- zinc-blende InP (F-43m), (110) surface, 6.3 Å film: DFT-LDA electron affinity 4.80 eV; vs expt.: electron affinity = 4.4 eV ((110) face, derived from the photoelectric threshold)
- tetragonal MgCuAs (P4/nmm), substitutional nickel on the copper site (Ni_Cu), 1 out of 8: DFT (PBE) lattice constant a 4.006 Å, lattice constant c 6.270 Å, mean distance from the doped site to its 12 nearest neighbours 2.720 Å, change in volume per atom -0.986 %
- Au2In3Sn (R-3m): r2SCAN meta-GGA density of states within about 0.4 eV of the Fermi level 0.311 states/eV per atom
- rock salt hafnium nitride (Fm-3m), (001)-oriented surface, film thickness 20.4 Å: optB88-vdW (remark: doubtful: it includes the strain energy of another functional's geometry) surface energy 1.84 J/m²